compound	space group	system	functional	remark	CBM depth below vacuum [eV]	experiment
diamond-cubic Ge	Fd-3m	(111) surface, 19.7 Å film, hydrogen-capped	DFT-PBE	-	3.8	-
monoclinic zirconium tin selenide ZrSn$_{2}$Se$_{6}$	C2/m, #12	two-dimensional crystal, 1L nanosheet	rev-vdW-DF2	-	5.8	-
Tl2O	-	sheet	DFT (LDA)	-	4.1	-
rhombohedral AgBiAsI(11$\bar{2}$0) slab	R3m, #160	d$_{slab}$ = 12.5 Å	HSE06+D3(BJ)	doubtful: the cells may differ in a second way, such as a distortion that only some of them made, so their differences needn't come from the stated change	3.9	-
orthorhombic tungsten molybdenum selenide WMoSe$_{4}$	Pmma, #51	two-dimensional crystal, 3 layers thick	optB88-vdW	-	4.1	-
orthorhombic BeZn$_{2}$S$_{2}$Se(010) slab	Imm2, #44	d$_{slab}$ = 22.2 Å	PBE0@PBE	-	2.5	-
Mo2S3Se	Pmn21	sheet, 1 layer	PBE+D3(BJ)	doubtful	4.2	-
GaAlPSb	R3m	(11-20) surface, 8.3 Å film	DFT-PBE	-	4.1	-
trigonal GeSiCSn(11$\bar{2}$0) slab	P3m1, #156	d$_{slab}$ = 7.4 Å	PBE+D3	-	4.2	-
trigonal ZnHgSTe(11$\bar{2}$0) slab	P3m1, #156	d$_{slab}$ = 6.5 Å	HSE06+D3(BJ)	-	3.9	-
PbCl2-type barium chloride(001) slab	-	d$_{slab}$ = 18.7 Å	DFT-PBEsol	-	1.6	-
rhombohedral magnesium cadmium mercury sulfide Mg$_{2}$Cd$_{2}$HgS$_{5}$(11$\bar{2}$0) slab	R3m, #160	d$_{slab}$ = 8.2 Å	DFT-PBEsol	-	4.2	-
rhombohedral Al$_{2}$PAs(11$\bar{2}$0) slab	R3m, #160	d$_{slab}$ = 7.9 Å	HSEsol	-	4.1	-
trigonal Al$_{2}$PSb(11$\bar{2}$0) slab	P3m1, #156	d$_{slab}$ = 14.3 Å	DFT (LDA)	-	4.3	-
Ge4SSeTe2	Pm	2D sheet, 2 layers	rev-vdW-DF2	doubtful	4.2	-
InN	-	(11-20) film, about 7 Å thick, with Ga for the outermost In	RPBE	-	4.7	-
orthorhombic cadmium mercury telluride CdHgTe$_{2}$(110) slab	Pmc2$_{1}$, #26	d$_{slab}$ = 4.0 Å	DFT-PBEsol	-	3.9	-
Bi2AsSbSe3Te3	-	sheet	DFT-r2SCAN	doubtful	4.7	-
tetragonal scheelite bismuth vanadate(001) slab	-	d$_{slab}$ = 5.8 Å	DFT-PBE	-	4.4	-
wurtzite boron nitride(11$\bar{2}$0) slab	-	d$_{slab}$ = 5.1 Å	DFT-PBE	-	2.6	BN (cubic, F-43m): electron affinity = -0.3 eV
gallium phosphide(110) slab	-	d$_{slab}$ = 9.6 Å	PBEsol+D3	-	4.5	electron affinity = 3.74 eV ((110) face, photoemission ionisation energy less the band gap)
monoclinic indium gallium nitride In$_{3}$GaN$_{4}$(010) slab	Cm, #8	d$_{slab}$ = 8.7 Å	DFT-HSE06	-	4.5	-
perovskite cadmium metastannate(001) slab	-	d$_{slab}$ = 5.6 Å	DFT-PBE	-	5.4	-
polar orthorhombic zirconia(100) slab	-	d$_{slab}$ = 8.0 Å	DFT-PBE	-	3.4	ZrO2 (phase not stated): electron affinity = 2.5 eV
rhombohedral calcium magnesium sulfide CaMgS$_{2}$(11$\bar{2}$0) slab	R$\bar{3}$m, #166	d$_{slab}$ = 7.7 Å	DFT-PBE	-	2.5	-
Ga2Te3	R-3m	(11-20) surface, 8.1 Å film	RPBE	-	4.0	-
rhombohedral bismuth telluride	R$\bar{3}$m, #166	two-dimensional crystal, 1L nanosheet	HSEsol	-	4.4	Bi2Te3 (R-3m): electron affinity = 5.2 eV
hexagonal MoSeTe	P6$_{3}$mc, #186	two-dimensional crystal, 2 layers thick	PBE+D3(BJ)	doubtful	3.4	-
SnGe	F-43m	(110) surface, 11.0 Å film, hydrogen-capped	DFT-r2SCAN	-	4.0	-
rhombohedral magnesium sulfide MgS$_{2}$(11$\bar{2}$0) slab	R$\bar{3}$m, #166	d$_{slab}$ = 9.8 Å	DFT-HSE06	-	3.5	-
tetragonal bismuth oxyselenide(100) slab	I4/mmm, #139	d$_{slab}$ = 7.9 Å	DFT-HSE06	-	3.2	-
cubic diamond (carbon)	-	(110) surface plane, film thickness: 3.8 Å, termination: H	DFT (LDA)	-	1.3	-